Calculated properties

We ran LDA on Ta2MoCN2 (Amm2, orthorhombic) and found that its density of states within about 0.2 eV of the Fermi level is 0.178 states/eV per atom. We ran LDA on TiHfCN (P4/mmm, tetragonal) and found that its density of states within about 0.2 eV of the Fermi level is 0.279 states/eV per atom and its mean Fermi velocity is 6.951 10⁵ m/s. We ran PBE+D3(BJ) on magnesia (Fm-3m, cubic) and found that its volume is 9.3 Å³/atom. Experiment gives it a volume of 9.34 Å³/atom (300 K, diffraction). We ran bond-order (force field) on wurtzite cadmium selenide (P = 2 GPa) and found that its volume is 26.7 Å³/atom. Experiment gives CdSe (P63mc) at ambient pressure a volume of 28.05 Å³/atom (diffraction). We ran PBEsol on ZrTiN2 (P4/mmm, tetragonal) and found that its volume is 10.7 Å³/atom. We ran PBE on gamma-zirconium monohydride (P4_2/mmc, tetragonal) (+1.5% shear deformation between [001] and [100]) and found that its density of states within about 0.2 eV of the Fermi level is 0.543 states/eV per atom, its mean Fermi velocity is 3.109 10⁵ m/s, its Drude plasma energy (mean over directions) is 3.969 eV, its resistivity times mean free path, ρλ (mean over directions) is 12.97 10⁻¹⁶ Ω m², its energy relative to the unstrained cell is 0.431 meV/atom and its shear stress is 0.717 GPa. We ran PBE+D3(BJ) on Si2N2O (Cmc21) (at 12 GPa) and found that its mean electron effective mass is 0.50 m_e. When CsCl-type ruthenium monosilicide (Pm-3m, cubic) is calculated with LDA, the density of states within about 0.2 eV of the Fermi level is 0.112 states/eV per atom. We ran PBEsol on GaAl3N4 (P-4m2, tetragonal) (uniaxial ε_[001] = +3%, ε_⊥ = 0) and found that its energy relative to the unstrained cell is 8.183 meV/atom and its uniaxial stress, positive in tension is 8.256 GPa. When GaAlSb2 (P-4m2, tetragonal) ((001) biaxial strain, ε = +2.25%) is calculated with r2SCAN, the calculated smallest direct gap is 0.598 eV. We ran r2SCAN+rVV10+SOC on Au2AgSn (P-6m2, hexagonal) and found that its calculated band gap is 0.00 eV. We ran PBEsol on zinc-blende AlAs (F-43m) and found that its mean lattice thermal conductivity at 300 K is 72.91 W/(m K) and its mean lattice thermal conductivity at 300 K with a single isotope of each element is 72.91 W/(m K). In the lab, it shows a thermal conductivity of 91 W/(m K) (zincblende, 298 K).